trigonal InAlSb2 (P3m1) ((0001) in-plane biaxial strain of +2.4%) was studied in PBE (remark: without LO-TO splitting), where its top zone-centre optical mode equals 289 1/cm.
Within PBEsol, D022 TiAl3 (remark: without LO-TO splitting) is found to have a top zone-centre optical mode of 350 1/cm.
Within PET-MAD-S 1.6 (machine-learned potential), orthorhombic InAlPAs (Pmm2) (remark: without LO-TO splitting) is found to have a top zone-centre optical mode of 393 1/cm.
Zn3InAlO6 (R3m) (+2% uniaxial strain along [0001], other dimensions held) was studied in PBEsol (remark: without LO-TO splitting), where its top zone-centre optical mode equals 640 1/cm.
Within PBEsol, rhombohedral CuBiPI (R3m) (remark: without LO-TO splitting) is found to have a top zone-centre optical mode of 271 1/cm.
CaGaGeH (P3m1) (+2% biaxial strain in the (0001) plane, other dimensions held) was studied in PBE (remark: without LO-TO splitting), where its top zone-centre optical mode equals 1142 1/cm.
monoclinic SnSiO4 (C2/c) was studied in MACE-MPA-0+D3(BJ) (machine-learned potential) (remark: without LO-TO splitting), where its top zone-centre optical mode equals 1129 1/cm.
MgZnSe2 (P3m1) (-0.8% biaxial strain in the (0001) plane) was studied in PET-MAD-S 1.6 (machine-learned potential) (remark: without LO-TO splitting), where its top zone-centre optical mode equals 299 1/cm.
Within PET-MAD-S 1.6 (machine-learned potential), cubic Mg2TlZn (F-43m) (remark: without LO-TO splitting) is found to have a top zone-centre optical mode of 212 1/cm.
Within LDA, a free-standing 2D crystal of GeP (in-plane strain: +0.75%, biaxial) (remark: without LO-TO splitting) is found to have a top zone-centre optical mode of 374 1/cm.
rhombohedral Y3InN4 (R-3m) was studied in MACE-MPA-0 (machine-learned potential) (remark: without LO-TO splitting), where its top zone-centre optical mode equals 522 1/cm.
tetragonal YPbPS (P4/mmm) ((001) in-plane biaxial strain of -3%) was studied in PBE (remark: without LO-TO splitting), where its top zone-centre optical mode equals 245 1/cm.
A free-standing 2D crystal of GeSe (in-plane strain: +2%, biaxial) was studied in PBEsol (remark: without LO-TO splitting), where its top zone-centre optical mode equals 243 1/cm.
LiCaZn2 (F-43m) was studied in RPBE (remark: without LO-TO splitting), where its top zone-centre optical mode equals 327 1/cm.
Within SevenNet-l3i5 (machine-learned potential), cubic Ti3Sn (Pm-3m) (uniaxially strained by +1.5% along [001], zero transverse strain) (remark: without LO-TO splitting) is found to have a top zone-centre optical mode of 184 1/cm.
cubic Y6ZnGaC2 (Fm-3m) was studied in PET-MAD-S 1.6 (machine-learned potential) (remark: without LO-TO splitting), where its top zone-centre optical mode equals 519 1/cm.
willemite-II Si3N4 was studied in PBEsol (remark: without LO-TO splitting), where its top zone-centre optical mode equals 922 1/cm. In experiments on Si3N4 (beta, P63/m), the highest zone-centre phonon is 1045 cm⁻¹ (ceramic, 300 K, micro-Raman).
Within PBEsol, cubic CaTiO3 (under 6 GPa) (remark: without LO-TO splitting) is found to have a top zone-centre optical mode of 631 1/cm.
trigonal SnGe3 (P-3m1) (+4.5% (0001) biaxial strain, out-of-plane dimension fixed) was studied in PBE (remark: without LO-TO splitting), where its top zone-centre optical mode equals 238 1/cm.
Within PBEsol, a sheet of BiSbSe2Te (+1% biaxial strain in its plane) (remark: without LO-TO splitting) is found to have a top zone-centre optical mode of 183 1/cm.
Within r2SCAN, cubic Sc3BSn (Pm-3m) (remark: without LO-TO splitting) is found to have a top zone-centre optical mode of 482 1/cm.
Tl3ClBr2 (P-6m2) was studied in PET-OMat-S (machine-learned potential) (remark: without LO-TO splitting), where its top zone-centre optical mode equals 129 1/cm.
InGaAl2N4 (P-42m) (at 7.5 GPa) was studied in PBE (remark: without LO-TO splitting), where its top zone-centre optical mode equals 686 1/cm.
Rb2NaSbI6 (P4/mmm) was studied in MACE-MPA-0 (machine-learned potential) (remark: without LO-TO splitting), where its top zone-centre optical mode equals 164 1/cm.
trigonal Ga2NP (P3m1) was studied in PBEsol (remark: without LO-TO splitting), where its top zone-centre optical mode equals 564 1/cm.
Within r2SCAN, cubic BaSi2 (P4132) (at the lattice parameters of SrSi2) (remark: without LO-TO splitting) is found to have a top zone-centre optical mode of 414 1/cm. Measurements on BaSi2 (orthorhombic, Pnma) find a highest zone-centre phonon of 486 cm⁻¹ (film, Raman microscopy).
Within SevenNet-0 (machine-learned potential), trigonal LaTiSc2O6 (P-3m1) (remark: without LO-TO splitting) is found to have a top zone-centre optical mode of 662 1/cm.
Within PET-OMAD-S (machine-learned potential), orthorhombic Ca2GaIn (Amm2) (remark: without LO-TO splitting) is found to have a top zone-centre optical mode of 195 1/cm.
Within PET-OMAD-S (machine-learned potential), rhombohedral TaSiC2 (R3m) (remark: without LO-TO splitting) is found to have a top zone-centre optical mode of 753 1/cm.
Within MACE-MPA-0 (machine-learned potential), In5GaNAs5 (P3m1) (remark: without LO-TO splitting) is found to have a top zone-centre optical mode of 515 1/cm.
monoclinic Ge3Si5 (Cm) was studied in PET-OMat-S (machine-learned potential) (remark: without LO-TO splitting), where its top zone-centre optical mode equals 479 1/cm.
Within PBEsol, a free-standing 2D crystal of ZrS2 (uniaxially strained in-plane by +4.8%, normal to a shortest lattice vector) (remark: without LO-TO splitting) is found to have a top zone-centre optical mode of 328 1/cm.